Computed values

At the r2SCAN+rVV10 level, a neutral Cl-on-N antisite in ReNCl4 (space group I4) (24-atom cell) shows a largest single-site spin moment (m_max) of 0.763 μB.

According to DFT-r2SCAN, the (100) ramsdellite manganese(IV) oxide surface (space group Pnma, no. 62) (4.5 Å thick film) (remark: not the ground state) has a largest single-site spin moment (m_max) of 2.418 μB.

At the DFT-PBEsol level, CoIr2 intermetallic (space group C2/c, no. 15) (remark: doubtful) shows a largest single-site spin moment (m_max) of 0.275 μB.

According to optB86b-vdW+U, K4Mg3NiF12 (space group Im-3m) has a largest single-site spin moment (m_max) of 1.842 μB.

Experimentally, SrCoO2.5 (Ima2) has an ordered moment of 3.12 μB (for Co, give or take 0.13, the larger of two, on the octahedral site, at 10 K, by neutron diffraction, on a powder). At the SCAN level, Sr2Co2O5 (space group P4/mmm) shows a largest single-site spin moment (m_max) of 2.466 μB.

At the HSEsol level, VAsBr (space group P3m1) shows a largest single-site spin moment (m_max) of 1.239 μB.

According to RPBE, a titanium substitutional on aluminum in ordered LiGa0.5Al0.5O2 (space group C2221, no. 20) (12.5% Ti doping) has a largest single-site spin moment (m_max) of 0.672 μB.

At the SCAN level, a nitrogen substitutional on oxygen (1-fold site) in tetragonal lead(II) titanate (16.7% N doping) shows a largest single-site spin moment (m_max) of 0.513 μB.

According to DFT-r2SCAN, the (11-20) facet of NaCrSe2 (sodium chromium selenide) (space group R-3m, no. 166) (7.3 Å thick film) has a largest single-site spin moment (m_max) of 3.240 μB.

Measurements on CoF2 (P42/mnm) find an ordered moment of 2.57 μB (rutile, powder, for Co, neutron diffraction). According to DFT-PBE, CoF2 (cobaltous fluoride) (space group P42/mnm, no. 136) has a largest single-site spin moment (m_max) of 2.679 μB.

At the DFT-PBEsol level, the (100) surface of LaCuCoGe2 (space group I-4m2) (4.1 Å film) (remark: doubtful) shows a largest single-site spin moment (m_max) of 0.000 μB.

At the optB88-vdW level, K substituting for Ba in BaSrF4 (space group R-3m) (1 in 4) shows a largest single-site spin moment (m_max) of 0.135 μB.

According to DFT-r2SCAN, the (100) surface of MgCoO2 (space group Pmn21) (9.8 Å film) (remark: not the ground state) has a largest single-site spin moment (m_max) of 2.438 μB.

According to DFT-PBEsol, a neutral hydrogen interstitial in ordered PbMo0.5W0.5O4 (space group I-4, no. 82) (24-atom supercell) (remark: doubtful) has a largest single-site spin moment (m_max) of 0.370 μB.

According to DFT (LDA), a zinc substitutional on indium in ordered In0.5GaAl0.5O3 (space group R3, no. 146) (1 out of 4) has a largest single-site spin moment (m_max) of 0.078 μB.

According to DFT-PBEsol, an isolated sheet of VSe2 (vanadium(IV) selenide) (remark: doubtful) has a largest single-site spin moment (m_max) of 0.460 μB.